Computed values

1. Na3AuSe2 in R-3c, on the lattice of Na3AuS2: DD-r2SCANH calculated lowest direct bandgap 4.362 eV
2. Y3CuSnS7 in P63, +3% biaxial strain in the (0001) plane, other dimensions held: r2SCAN+D3(BJ)-ATM calculated lowest direct bandgap 1.916 eV
3. Li$_{2}$Ba$_{2}$PAs in P-6m2: PBEsol calculated lowest direct bandgap 0.883 eV
4. Sr$_{4}$MgCdP$_{2}$As$_{2}$ in Pm: HSE06 calculated lowest direct bandgap 1.604 eV, m$_{h}$* (harmonic average over directions) 0.330 m0
5. ZnHfN$_{2}$ in P3m1, +4.5% uniaxial strain along [0001]: HSE06 calculated lowest direct bandgap 3.096 eV
6. Ba$_{2}$TiPdO$_{6}$ in Fm-3m, on the lattice of Ba2ZrPdO6: HSE06 calculated lowest direct bandgap 1.813 eV
7. MgLa2O4 in Cmce: HSE06 calculated lowest direct bandgap 4.855 eV
8. Cs4Au4Se2TeS in Imm2, on the lattice of Rb4Au4Se2TeS: LDA (remark: doubtful: it relaxed to a cell whose proportions differ from the given one's by over 8%) calculated lowest direct bandgap 1.886 eV
9. CaMg$_{2}$Bi$_{2}$ in P-3m1, -0.75% biaxial strain in the (0001) plane: HSE06 calculated lowest direct bandgap 1.183 eV
10. Ba$_{2}$SrO$_{3}$ in Immm, +3% uniaxial strain along [010]: TASK calculated lowest direct bandgap 3.861 eV
11. Pb4MgS5 in R-3m: AM05 calculated lowest direct bandgap 0.499 eV
12. TaNO in I41md: LC-ωPBE calculated lowest direct bandgap 8.200 eV; vs experiment: TaNO (C2/m): smallest direct gap 2.59 eV (powder, optical)
13. Cd$_{2}$Zn$_{3}$Te$_{5}$ in I-4m2, on the lattice of Mg2Zn3Te5: BLYP calculated lowest direct bandgap 0.900 eV; vs experiment: Cd0.4Zn0.6Te (alloy, zinc blende, F-43m): optical gap 1.7 eV (film, direct; thermally evaporated, annealed at 400 C in Ar, UV-VIS-NIR spectroscopy)
14. tetradymite-type Sb$_{2}$SeTe$_{2}$, +2.25% shear strain between [1-100] and [0001]: r2SCAN+rVV10 calculated lowest direct bandgap 0.149 eV; vs experiment: unstrained Sb2SeTe2 (R-3m): band gap 0.34 eV (296 K, optical transmission)
15. NaC$_{2}$S$_{2}$ in C2/m: r²SCAN calculated lowest direct bandgap 1.500 eV
16. BaCaSbBr in R-3m: DSH calculated lowest direct bandgap 3.125 eV
17. silyl bromide (SiH$_{3}$Br) in Cmc2$_{1}$, at 3 GPa: evGW@r2SCAN calculated lowest direct bandgap 7.946 eV
18. Be$_{3}$MgSeTe$_{3}$ in R3m: HSE06 calculated lowest direct bandgap 2.437 eV
19. MgCd$_{2}$Zn$_{3}$S$_{6}$ in Pmm2: HSE06 calculated lowest direct bandgap 2.862 eV
20. SrCa$_{2}$F$_{6}$ in P-31m, -0.8% biaxial strain in the (0001) plane: WC calculated lowest direct bandgap 6.954 eV
21. Pb$_{3}$MgSe$_{4}$ in P4/mmm: HSE06 calculated lowest direct bandgap 0.700 eV, m$_{h}$* (harmonic average over directions) 0.121 m0
22. CdZnSeTe in I2$_{1}$2$_{1}$2$_{1}$, at 8 GPa: HSE06 calculated lowest direct bandgap 1.880 eV
23. strontium tungsten oxide (SrWO$_{4}$) in I4$_{1}$/a, on the lattice of BaWO4: optB88-vdW calculated lowest direct bandgap 4.542 eV
24. kesterite Ag$_{2}$ZnSnTe$_{4}$, +1.5% biaxial strain in the (001) plane: HSEsol calculated lowest direct bandgap 0.833 eV, strain energy E$_{s}$ 2.061 meV/atom, average of the two in-plane principal stresses (tension taken as positive) 0.699 GPa